Formula  Symmetry  Method  Remark  Result  measured
cerussite (lead carbonate)  -  DFT (PBEsol)  -  volume 13.3 Å³ per atom  volume 13.50 Å³/atom (diffraction)
Hf2GeNbO8  Amm2  revTPSS  doubtful: it includes the strain energy of another functional's geometry  formation energy -2.70 eV per atom  -